Within HSEsol+SOC, ZrPtS3Te (P3m1, #156) (+1% biaxial strain in (0001), no Poisson relaxation) is found to have a computed smallest direct gap of 1.032 eV.
Within HSE06, Rb5AgO2Te (P4/mmm, #123) is found to have a lowest optical phonon at the zone centre (negative if imaginary) of 44.26 cm⁻¹.
Within r2SCAN+D3(BJ), SrCa3S4 (P4/mmm, #123) (uniaxial strain ε = +0.75% along [110]) is found to have a volume of 24 Å³ per atom.
Hf2OSe (P6_3/mmc, #194) was studied in HSE12s+SOC, where its density of states within about 0.2 eV of the Fermi level equals 0.208 states/eV per atom.
BaSrZnP2 (Cmc2_1, #36) was studied in r2SCAN, where its lowest optical phonon at the zone centre (negative if imaginary) equals 61.82 cm⁻¹, its mean lattice thermal conductivity at 300 K equals 1.328 W/(m K) and its mean lattice thermal conductivity at 300 K with a single isotope of each element equals 1.333 W/(m K).
D03 Fe3Ga was studied in HSE06, where its volume equals 13 Å³ per atom. In the lab, Fe3Ga (Pm-3m) shows a volume of 12.67 Å³/atom (diffraction).
Ba2TiSnS6 (Fm-3m, #225) was studied in LDA, where its formation energy equals -1.4 eV per atom.
W4MoC4 (I4/m) was studied in LDA+SOC, where its computed band gap equals 0.0 eV.
Pb4Hg2Se4TeS (Cm, #8) was studied in r2SCAN, where its mean distance from the Pb site to its 4 nearest neighbours equals 2.953 Å.
MnCo5P (P4/mmm, #123) was studied in AM05 (remark: doubtful: it includes the strain energy of another functional's geometry), where its formation energy equals -0.2 eV per atom.
WAlO4 (Cmmm, #65) was studied in PBEsol, where its formation energy equals -2.5 eV per atom.
Within MACE-MPA-0 (machine-learned potential), BaSrIn4O8 (Pm, #6) is found to have a volume of 16 Å³ per atom.
Within PET-OMat-S (machine-learned potential), HfPd2 (P6/mmm, #191) is found to have a formation energy of -0.6 eV per atom.
Ti4Co7Ni (P2/m) was studied in PET-OMat-S (machine-learned potential), where its volume equals 12 Å³ per atom.
SrSi2-type BaSi2 was studied in PBEsol+D3(BJ)-ATM+SOC, where its volume equals 24 Å³ per atom. Experimentally, BaSi2 (P-3m1) has a volume of 25.20 Å³/atom (diffraction).
Within SevenNet-0 (machine-learned potential), In3GaP4 (Pm, #6) is found to have a volume of 25 Å³ per atom.